Computed values

When a sheet of CdAt2 (space group R-3m) (4 layers) is calculated with PBEsol+D3, the electron affinity is 4.25 eV.

We ran rev-vdW-DF2 on a freestanding sheet of ZrHf₂S₃Se₃ (space group P31m) (1 ML) (remark: doubtful) and found that its electron affinity is 5.24 eV.

We ran r²SCAN on P substituting for S (site 2 of 2) in a sheet of In4Se3S (1 in 4) and found that its electron affinity is 5.52 eV.

We ran r2SCAN+D3(BJ) on the (10-10) facet of LaLi₃As₂ (space group P-3m1) (slab thickness = 18.7 Å) and found that its electron affinity is 3.51 eV.

We ran PBEsol on the (100) facet of AlGa₄P₄As (space group I-4m2) (slab thickness = 3.9 Å) and found that its electron affinity is 3.60 eV.

We ran mBEEF on the (110) facet of post-perovskite SnCaO₃ (slab thickness = 9.0 Å) and found that its electron affinity is 3.92 eV.

We ran r²SCAN on the (110) facet of TlBeCl₃ (space group C2/m) (slab thickness = 13.5 Å) and found that its electron affinity is 2.44 eV.

We ran HSE06 on the (110) surface of InGeI3 (space group Cmcm) (12.4 Å film) (remark: doubtful: the cells may differ in a second way, such as a distortion that only some of them made, so their differences needn't come from the stated change) and found that its electron affinity is 3.60 eV.

We ran GAM on the (100) facet of Al₂CaTe₄ (space group P4/nbm) (slab thickness = 8.0 Å) and found that its electron affinity is 3.73 eV.

In experiments on GeS (Pnma), the electron affinity is 4.11 eV (photoemission ionisation energy minus band gap). We ran PBE0@PBE on a freestanding sheet of orthorhombic GeS (space group Pnma) (4-layer) and found that its electron affinity is 2.99 eV.

We ran HISS+SOC on the (100) facet of Cd₅S₄Se (space group I-4) (slab thickness = 4.6 Å) and found that its electron affinity is 4.15 eV.

We ran HISS on the (001) facet of TiCu₂Li₂S₄ (space group I-42m) (slab thickness = 16.8 Å) and found that its electron affinity is 1.71 eV.

When the (010) facet of ScY₂LaO₆ (space group Cm) (slab thickness = 7.4 Å) is calculated with r²SCAN, the electron affinity is 1.11 eV.

We ran r²SCAN on a freestanding sheet of CuB₂C₈N₈ and found that its electron affinity is 7.42 eV.

When the (100) facet of MoCs₂OCl₅ (space group I4mm) (slab thickness = 7.2 Å) is calculated with HSE06, the electron affinity is 3.92 eV.

We ran mBEEF on a freestanding sheet of Mo₂SSeTe₂ (space group C2/m) (1 ML) (remark: doubtful) and found that its electron affinity is 4.70 eV.

When the (100) surface of Li2PbGeSe4 (space group I-42m) (3.4 Å film) is calculated with PBEsol, the electron affinity is 3.78 eV.

We ran N12 on a sheet of In7GaSe8 (space group Cm) (2 layers) (remark: doubtful) and found that its electron affinity is 4.24 eV.

When a freestanding sheet of SbSeO (space group C2) (1 ML) is calculated with HLE17, the electron affinity is 4.57 eV.

When a film, in (010) orientation, of La₂OS₂ (approximately 8 Å thick, indexed in the ordered unit cell, with Te on the outermost S sites) is calculated with r²SCAN, the electron affinity is 3.52 eV.

When the (11-20) facet of Al₄CdAs₄Se (space group R3m) (slab thickness = 4.0 Å) is calculated with LDA, the electron affinity is 3.81 eV.

When the (11-20) facet of ZnCd₂Se₃ (space group P3m1) (slab thickness = 10.5 Å) is calculated with HISS, the electron affinity is 3.93 eV.

We ran r2SCAN+D3(BJ) on the (100) facet of Cs₂SbOF₅ (space group I4mm) (slab thickness = 12.6 Å) and found that its electron affinity is 2.43 eV.

When a freestanding sheet of Al₂Te₅ (space group C2/m) (2-layer) is calculated with LDA, the electron affinity is 3.98 eV.

We ran r2SCAN+rVV10 on a sheet of As2Se3 (space group C2/m) (2 layers) and found that its electron affinity is 4.43 eV.

We ran TASK on the (110) facet of SnCsS₃ (space group P-1) (slab thickness = 14.4 Å) and found that its electron affinity is 2.71 eV.

We ran rev-vdW-DF2 on the (010) facet of Nb₂Mg₂O₇ (space group C2/m) (slab thickness = 13.1 Å) and found that its electron affinity is 3.56 eV.

When the (010) facet of AuBaSbSe₃ (space group P2₁/m) (slab thickness = 6.1 Å) is calculated with HSE06, the electron affinity is 3.50 eV.

When the (100) facet of Rb₄FrH₅ (space group Immm) (slab thickness = 6.4 Å) is calculated with PBEsol, the electron affinity is 1.28 eV.

When the (100) facet of Sn₂BeMgAs₄ (space group I-4) (slab thickness = 14.4 Å) is calculated with HSE06, the electron affinity is 3.54 eV.

We ran PBEsol+U on the (010) facet of Cu₂MgSiSe₃Te (space group Cm) (slab thickness = 16.3 Å) and found that its electron affinity is 4.05 eV.

When the (11-20) facet of Zn₃CdTe₄ (space group R3m) (slab thickness = 4.4 Å) is calculated with r²SCAN, the electron affinity is 2.94 eV.